Calculated properties

| Crystal | Symmetry | Case | Theory | Remark | Result | experiment |
|---|---|---|---|---|---|---|
| Heusler Ni2MnSb | Fm-3m | - | PBEsol | - | volume 13.3 Å³/atom | volume = 13.50 Å³/atom (diffraction) |
| (101̄)-oriented MoYB₃ surface | P2₁/m | - | r²SCAN | - | surface energy 2.35 J/m2 | - |
| FeLaCaSbO₆ | P1 | - | r²SCAN+U | - | volume 12.7 Å³/atom | - |
| (110)-oriented AuSbTe surface | C2/c | - | r²SCAN+rVV10 | - | ionization energy 4.88 eV | - |
| In₅Co₂Zr₄ | P2/m | wavelength: 555, thickness: 200 | PBEsol | - | yellowness b* 1; chroma C* 1; share of sunlight that a flat surface absorbs 42 %; transmittance of daylight through a film 200 nm thick 0.00 %; width of the hyperbolic range of photon energy 0.00 eV; contrast of the reflectance between polarisations at 555 nm 3 points | - |
| trigonal selenium | - | - | r²SCAN | - | bulk modulus 14 GPa | bulk modulus = 9.1 GPa (hexagonal, 298 K) |
| Ni₆TaHf | P6̄m2 | - | r²SCAN | - | theoretical band gap 0.00 eV | - |
| post-perovskite ferric oxide | - | - | r²SCAN+U | without LO-TO splitting | top optical phonon 625 cm-1 | Fe2O3 (corundum-type alpha, R-3c): highest zone-centre phonon = 614 cm⁻¹ (powder, Raman) |
| (210)-oriented half-Heusler RuTaSb surface | - | - | r²SCAN | - | surface energy 2.19 J/m2 | - |
| Sc₂CS | R3̄m | - | r²SCAN | - | volume 15.3 Å³/atom | - |
| VTa₄CaO₁₂ | P1 | - | r²SCAN+U | without scattering by spins | lattice thermal conductivity along a at 300 K by the Boltzmann equation in r2SCAN+U 4.06 W/(m K); lattice thermal conductivity along b at 300 K by the Boltzmann equation in r2SCAN+U 4.10 W/(m K); lattice thermal conductivity along c at 300 K by the Boltzmann equation in r2SCAN+U 2.85 W/(m K); lattice thermal conductivity in its best direction at 300 K by the Boltzmann equation in r2SCAN+U 4.46 W/(m K); mean lattice thermal conductivity with one isotope of each element at 300 K by the Boltzmann equation in r2SCAN+U 3.67 W/(m K) | - |
| (011̄5)-oriented Tb₂SeS surface | R3m | - | r²SCAN | - | surface energy 0.88 J/m2 | - |